Simulation summary

## Rb2Pt3S4 (space group Fmmm)
SevenNet-0 (machine-learned potential) results
V/N: 27.0 Å³ per atom
experiment: volume 25.59 Å³/atom (diffraction)

## BaPbS₂ (space group R3̄m), -3% uniaxial strain along [11-20]
PBEsol results
V/N: 28.6 Å³ per atom

## CaMn₃Te₄ (space group P3̄m1)
PBEsol results
remark: not the ground state
V/N: 23.7 Å³ per atom

## Bi₂CdS₄ (space group I4̄2d), at 4 GPa
PBE results
V/N: 24.6 Å³ per atom

## Cs₂Ni₃TiF₁₂ (space group R3̄m)
PBE+U results
V/N: 16.2 Å³ per atom

## V₃WO₈ (space group P2/m)
PBEsol results
V/N: 10.1 Å³ per atom

## ordered Ga₀.₇₅Al₀.₂₅As (space group P3m1)
GFN1-xTB (tight binding) results
V/N: 23.4 Å³ per atom

## NbMo (space group Cmmm), at 16 GPa
PBE results
V/N: 15.7 Å³ per atom

## fcc YH₂
AM05 results
V/N: 11.4 Å³ per atom
experiment: volume 12.02 Å³/atom (diffraction)

## TiMo2ReS8 (space group P3m1)
PBE+D3(BJ) results
V/N: 17.4 Å³ per atom

## Pb₃ZrO₅ (space group I4/mcm)
SevenNet-l3i5 (machine-learned potential) results
V/N: 17.1 Å³ per atom

## Mn₃AgZn₄ (space group Cmmm)
SevenNet-l3i5 (machine-learned potential) results
V/N: 14.4 Å³ per atom

## PbSi₃O₈ (space group C2)
SevenNet-0 (machine-learned potential) results
V/N: 16.2 Å³ per atom

## Ti₃CoPd₂Ge₃ (space group Amm2), +1% uniaxial strain along [100]
MACE-MPA-0 (machine-learned potential) results
V/N: 15.1 Å³ per atom

## ordered Mg₀.₅Zn₀.₅O (space group Pmn2₁)
MACE-MPA-0+D3(BJ) (machine-learned potential) results
V/N: 12.0 Å³ per atom

## MgZnSSe (space group P3m1), +1.6% uniaxial strain along [0001]
vdW-DF-C09 results
V/N: 22.7 Å³ per atom

## Pb₂ZrTiO₆ (space group Pmm2)
PBE+U results
V/N: 14.4 Å³ per atom

## VSiCSn (space group P3m1)
rev-vdW-DF2 results
V/N: 17.8 Å³ per atom

## ZrSiO₄ (space group Pmmm)
rigid-ion Morse (force field) results
V/N: 10.8 Å³ per atom
experiment: ZrSiO4 (I41/amd): volume 10.99 Å³/atom (diffraction)

## ordered Sn₀.₅Ge₀.₂₅Si₀.₂₅ (space group P3m1), -0.75% biaxial strain in the (0001) plane
LAK results
V/N: 29.1 Å³ per atom

## MoN (space group P6₃/mmc), -0.8% biaxial strain in the (0001) plane
r2SCAN results
V/N: 9.9 Å³ per atom
experiment: unstrained MoN (P63mc): volume 10.01 Å³/atom (diffraction)

## CSi₇ (space group P4̄3m)
MACE-MPA-0 (machine-learned potential) results
V/N: 17.3 Å³ per atom

## ordered Mg₀.₇₅Zn₀.₂₅O (space group C2/m), +1.5% biaxial strain in the (001) plane
PBE results
V/N: 9.9 Å³ per atom

## NaFeO2 (space group C2/m)
SevenNet-0+D3(BJ) (machine-learned potential) results
V/N: 10.7 Å³ per atom
experiment: NaFeO2 (Pna21): volume 13.60 Å³/atom (diffraction)